Simulation summary

pyrite-type SnO2 (Pa-3) (-1% biaxial strain in the (111) plane) was studied in GGA-PBE, where its electron effective mass equals 0.12 electron masses. In the lab, unstrained SnO2 (P42/mnm) shows an electron mass of 0.3 m_e (density-of-states).

KFe2Sb2 (I4/mmm) was studied in WC (remark: doubtful), where its density of states within about 0.2 eV of the Fermi level equals 0.415 states/eV per atom.

ordered W₀.₅Mo₀.₅S₀.₂₅Se₁.₇₅ (P3m1) (-2.4% biaxial strain in the (0001) plane) was studied in GFN1-xTB (tight binding), where its volume equals 18.2 Å³ per atom.

ruthenium aluminide (RuAl) (P4/mmm) (on the lattice of RuNi) was studied in PW91, where its theoretical band gap equals 0.00 eV. Experimentally, unstrained RuAl (Pm-3m) has a band gap of 0 eV (metallic, no gap).